DFT results

| crystal | space group | case | functional | remark | result | measured |
|---|---|---|---|---|---|---|
| Rh2FeSn | I4/mmm, no. 139 | - | PBE | - | formation energy -0.28 eV/atom | - |
| calcium dialuminate | C2/c, no. 15 | - | PBEsol | - | lattice constant a 12.890 Å; lattice constant b 8.903 Å; lattice constant c 5.439 Å; cell angle β 106.96 degrees | a = 12.894, b = 8.89, c = 5.449 Å (powder, X-ray diffraction, on the paper's own axes) |
| wolframite-type MgWO4 | P2/c | - | r2SCAN+rVV10, under hydrostatic pressure | - | bulk modulus 154 GPa | bulk modulus = 160 GPa (wolframite, powder, high-pressure x-ray diffraction) |
| C15 TaV2 | Fd-3m | - | PBEsol, Reuss's bound at 300 K, on the crystal relaxed again in that | - | bulk modulus 206 GPa | bulk modulus = 200 GPa (C15, at low temperatures) |
| delafossite CuInO2 | R-3m | - | BLYP | without LO-TO splitting | highest zone-center phonon 604 cm-1 | highest zone-centre phonon = 678 cm⁻¹ (3-layer polytype, powder, Raman) |
| chalcopyrite copper gallium telluride | I-42d, no. 122 | - | HSEsol | - | volume 26.7 Å³/atom | - |
| γ-cesium lead iodide | Pnma, no. 62 | - | r2SCAN+rVV10 | - | calculated band gap 2.06 eV | - |
| Lu5Si3 | P63/mcm, no. 193 | - | r2SCAN | - | formation energy -0.76 eV/atom | - |
| erbium monosilicide | Cmcm, no. 63 | - | AM05 | - | formation energy -0.90 eV/atom | - |
| PdPb2 | I4/mcm, no. 140 | - | r2SCAN+D4 | - | lattice constant a 6.902 Å; lattice constant c 5.880 Å | a = 6.859, c = 5.838 Å |
| CsBa2SnS4Cl | P21/c, no. 14 | - | vdW-DF-cx | - | formation energy -1.69 eV/atom | - |
| CoTiO3 | R-3 | - | r2SCAN+rVV10 | - | calculated least direct gap 1.35 eV | - |
| monoclinic zinc tungstate | - | - | LDA | - | highest phonon at Γ with LO-TO splitting 897 cm⁻¹ | - |
| tetragonal bismuth oxychloride | P4/nmm, no. 129 | structure relaxed with r2SCAN+rVV10 | HSE06 | - | calculated band gap 3.59 eV | band gap = 3.46 eV (matlockite (PbFCl type), single crystal, indirect) |
| CaMg2Bi2 | P-3m1, no. 164 | - | r2SCAN+D3 | - | volume 29.4 Å³/atom | volume = 29.76 Å³/atom (diffraction) |
| gadolinium hexaboride | Pm-3m, no. 221 | - | optB86b-vdW | in its own antiferromagnetic order | magnetic moment 0.00 μB/atom | - |